{"formula": "Cs₂AgCrCl₆", "sg": "P3̄m1, no. 164", "xc": "PET-OMat-S (machine-learned potential)", "elastic constant C44 [GPa]": 1.14}
{"formula": "Na₃AsSe₄", "sg": "I4̄3m, no. 217", "xc": "PBEsol", "elastic constant C44 [GPa]": 5.05, "Poisson's ratio (Hill average)": 0.360, "longitudinal speed of sound in a polycrystal [km/s]": 2.870, "transverse speed of sound in a polycrystal [km/s]": 1.344, "elastic Debye temperature [K]": 155.7}
{"formula": "Al₃NP₂", "sg": "P3m1, no. 156", "case": "same cell size and shape as Ga₃NP₂", "xc": "PET-OMat-S (machine-learned potential)", "elastic constant C44 [GPa]": 43.15, "Poisson's ratio (Hill average)": 0.281, "longitudinal speed of sound in a polycrystal [km/s]": 7.590, "transverse speed of sound in a polycrystal [km/s]": 4.192, "elastic Debye temperature [K]": 533.1}
{"formula": "Cr₃FeO₆", "sg": "R3, no. 146", "xc": "MACE-MPA-0 (machine-learned potential)", "elastic constant C44 [GPa]": 86.68, "Poisson's ratio (Hill average)": 0.256, "longitudinal speed of sound in a polycrystal [km/s]": 6.965, "transverse speed of sound in a polycrystal [km/s]": 3.989, "elastic Debye temperature [K]": 606.1}
{"formula": "SmRh2InBi", "sg": "I4mm", "xc": "PET-OMat-S (machine-learned potential)", "elastic constant C44 [GPa]": 14.74, "Poisson's ratio (Hill average)": 0.388, "longitudinal speed of sound in a polycrystal [km/s]": 2.980, "transverse speed of sound in a polycrystal [km/s]": 1.276, "elastic Debye temperature [K]": 151.0}
{"formula": "boron phosphide", "sg": "P6₃/mmc, no. 194", "xc": "LDA", "remark": "doubtful", "elastic constant C44 [GPa]": 7.94, "Poisson's ratio (Hill average)": 0.234, "lab value": "BP (F-43m): Poisson's ratio 0.19"}
{"formula": "Cu2SbBr", "sg": "P3m1", "xc": "PET-OMat-S (machine-learned potential)", "elastic constant C44 [GPa]": 15.35, "Poisson's ratio (Hill average)": 0.356, "longitudinal speed of sound in a polycrystal [km/s]": 3.312, "transverse speed of sound in a polycrystal [km/s]": 1.565, "elastic Debye temperature [K]": 184.3}
{"formula": "In₃PAsSb", "sg": "P3m1, no. 156", "xc": "PET-MAD-S 1.6 (machine-learned potential)", "elastic constant C44 [GPa]": 22.07}
{"formula": "PtFeCo₃Ni₃", "sg": "P4mm, no. 99", "xc": "PET-OMat-S (machine-learned potential)", "elastic constant C44 [GPa]": 114.8, "Poisson's ratio (Hill average)": 0.303, "longitudinal speed of sound in a polycrystal [km/s]": 5.263, "transverse speed of sound in a polycrystal [km/s]": 2.797, "elastic Debye temperature [K]": 411.1}
{"formula": "PbSnS2", "sg": "P4/mmm", "case": "on the lattice of PbSnSe2", "xc": "LDA", "remark": "doubtful", "elastic constant C44 [GPa]": 23.35, "Poisson's ratio (Hill average)": 0.204, "longitudinal speed of sound in a polycrystal [km/s]": 3.664, "transverse speed of sound in a polycrystal [km/s]": 2.235, "elastic Debye temperature [K]": 246.8}
{"formula": "copper", "xc": "RPBE", "elastic constant C44 [GPa]": 71.94, "Poisson's ratio (Hill average)": 0.332, "longitudinal speed of sound in a polycrystal [km/s]": 4.671, "transverse speed of sound in a polycrystal [km/s]": 2.341, "elastic Debye temperature [K]": 337.4, "lab value": "C44 75.4 GPa (at room temperature, by averaging published measurements, on single crystals), Poisson's ratio 0.355 (polycrystal, 99.9% pure), longitudinal speed of sound 5010 m/s (298 K, rolled), transverse speed of sound 2.27 km/s (approximate), Debye temperature 342 K (fcc, 0 K, calorimetric)"}
{"formula": "TaTi₂W₄Al", "sg": "P4/mmm, no. 123", "xc": "MACE-MPA-0 (machine-learned potential)", "elastic constant C44 [GPa]": 64.45, "Poisson's ratio (Hill average)": 0.388, "longitudinal speed of sound in a polycrystal [km/s]": 4.271, "transverse speed of sound in a polycrystal [km/s]": 1.825, "elastic Debye temperature [K]": 243.5}
{"formula": "L12 NbZn₃", "xc": "PBEsol", "elastic constant C44 [GPa]": 100.5, "Poisson's ratio (Hill average)": 0.257, "longitudinal speed of sound in a polycrystal [km/s]": 5.486, "transverse speed of sound in a polycrystal [km/s]": 3.139, "elastic Debye temperature [K]": 424.7}
{"formula": "Fe₃AlO₆", "sg": "R3, no. 146", "xc": "rigid-ion Morse (force field)", "elastic constant C44 [GPa]": 122.0, "Poisson's ratio (Hill average)": 0.286, "longitudinal speed of sound in a polycrystal [km/s]": 8.736, "transverse speed of sound in a polycrystal [km/s]": 4.781, "elastic Debye temperature [K]": 758.0}
{"formula": "Sn₃SSe₂", "sg": "P3̄m1, no. 164", "case": "same cell size and shape as Pb₃SSe₂", "xc": "MACE-MPA-0 (machine-learned potential)", "elastic constant C44 [GPa]": 25.11, "Poisson's ratio (Hill average)": 0.256, "longitudinal speed of sound in a polycrystal [km/s]": 3.376, "transverse speed of sound in a polycrystal [km/s]": 1.933, "elastic Debye temperature [K]": 207.6}
{"formula": "Ta₅WN₆", "sg": "P3̄1m, no. 162", "xc": "SevenNet-l3i5 (machine-learned potential)", "elastic constant C44 [GPa]": 126.1}
{"formula": "Sn₅Ge₃Pb₄", "sg": "P3m1, no. 156", "xc": "MACE-MPA-0 (machine-learned potential)", "elastic constant C44 [GPa]": 8.84}
{"formula": "TaRhRu₂", "sg": "P4/mmm, no. 123", "xc": "SevenNet-0 (machine-learned potential)", "elastic constant C44 [GPa]": 34.11, "Poisson's ratio (Hill average)": 0.429, "longitudinal speed of sound in a polycrystal [km/s]": 4.898, "transverse speed of sound in a polycrystal [km/s]": 1.721, "elastic Debye temperature [K]": 236.8}
{"formula": "WMoSe₆", "sg": "P4/mmm, no. 123", "xc": "PET-OMAD-S (machine-learned potential)", "elastic constant C44 [GPa]": 10.66}
{"formula": "2H-silicon carbide", "sg": "P6₃mc, no. 186", "case": "wurtzite input cell", "xc": "SevenNet-l3i5+D3(BJ) (machine-learned potential)", "elastic constant C44 [GPa]": 102.9, "Poisson's ratio (Hill average)": 0.268, "Vickers hardness (empirical estimate) [GPa]": 18.52, "longitudinal speed of sound in a polycrystal [km/s]": 10.93, "transverse speed of sound in a polycrystal [km/s]": 6.155, "elastic Debye temperature [K]": 937.6, "lab value": "SiC (6-layer polytype, P63mc): Vickers hardness 23.5 GPa (ceramic, hot pressed 2100 C with 0.83 wt% Al additive, mostly 6H); SiC (phase not stated): Poisson's ratio 0.16 (ceramic, hot pressed), longitudinal speed of sound 13.06 km/s, transverse speed of sound 7.8 km/s (ceramic, armour-grade tile, density 3.154 g/cm3, ultrasonic), Debye temperature 1200 K (298 K)"}
{"formula": "MoSeTe", "sg": "P6₃mc, no. 186", "xc": "PET-OMat-S+D3(BJ) (machine-learned potential)", "elastic constant C44 [GPa]": 21.80, "Poisson's ratio (Hill average)": 0.216}
{"formula": "Pd₃Pt", "sg": "Pm3̄m, no. 221", "case": "same cell size and shape as Fe₃Pt", "xc": "PBE", "elastic constant C44 [GPa]": 158.8, "Poisson's ratio (Hill average)": 0.382, "longitudinal speed of sound in a polycrystal [km/s]": 5.893, "transverse speed of sound in a polycrystal [km/s]": 2.572, "elastic Debye temperature [K]": 367.5}
{"formula": "trigonal Te", "sg": "P3121", "xc": "LDA", "elastic constant C44 [GPa]": 49.14, "Poisson's ratio (Hill average)": 0.240, "longitudinal speed of sound in a polycrystal [km/s]": 3.335, "transverse speed of sound in a polycrystal [km/s]": 1.951, "elastic Debye temperature [K]": 202.6, "lab value": "C44 31.8 GPa (single crystal), Poisson's ratio 0.33 (hexagonal), longitudinal speed of sound 2610 m/s (hexagonal, 293 K), transverse speed of sound 1.41 km/s (polycrystal, 98% dense, ultrasonic pulse-echo), Debye temperature 153 K (low-temperature value)"}
{"formula": "rock-salt ZrN", "sg": "Fm-3m", "xc": "SCAN", "elastic constant C44 [GPa]": 122.5, "Poisson's ratio (Hill average)": 0.255, "longitudinal speed of sound in a polycrystal [km/s]": 8.072, "transverse speed of sound in a polycrystal [km/s]": 4.631, "elastic Debye temperature [K]": 668.3, "lab value": "C44 138 GPa (295 K, neutron scattering), Poisson's ratio 0.26, Debye temperature 515 K (B1, calorimetric, computed per mole of metal atoms only, low-temperature specific heat)"}